Simulation summary

formula  space group  system  theory  remark  highest optical phonon frequency at Γ [cm-1]  experimental value
In2GaP3  Cm  -  MACE-MPA-0 (machine-learned potential)  without LO-TO splitting  339  -
AsPTe3  C2/m  -  PET-OMAD-S+D3(BJ) (machine-learned potential)  without LO-TO splitting  271  -
LaCu2InO4  C2/m  -  SevenNet-0 (machine-learned potential)  without LO-TO splitting  648  -
tetragonal BaO2  I4/mmm  -1% uniaxial strain along [100]  PBEsol  without LO-TO splitting  919  unstrained BaO2 (I4/mmm): highest zone-centre phonon = 843 cm⁻¹ (powder, Raman)
Zn2PCl  P-4m2  at the lattice parameters of Ni2PCl  PBE  without LO-TO splitting  461  -
Mg2PdZn  P4/mmm  under uniaxial strain of +1% in the [001] direction, other dimensions fixed  PBEsol  without LO-TO splitting  290  -
zinc blende GaAs  -  under uniaxial strain of -3% in the [001] direction, other dimensions fixed  PBE  without LO-TO splitting  267  unstrained GaAs (F-43m): highest zone-centre phonon = 269 cm⁻¹ (far-infrared ellipsometry)
1T-SnS2  -  ε_biax = -1% in the (0001) plane  vdW-DF-cx  without LO-TO splitting  338  unstrained SnS2 (P-3m1): highest zone-centre phonon = 339 cm⁻¹ (single crystal, room-temperature far-infrared reflectivity)
RuCoSi4  P4/mmm  -  PBEsol  without LO-TO splitting  386  -
CdZnTe2  P-4m2  -  LDA  without LO-TO splitting  181  -
α-Si3N4  P31c  -  PET-OMat-S (machine-learned potential)  without LO-TO splitting  998  highest zone-centre phonon = 1034 cm⁻¹ (powder, Raman spectroscopy at room temperature)
NaLi5Bi2  P3m1  -  PBEsol  without LO-TO splitting  366  -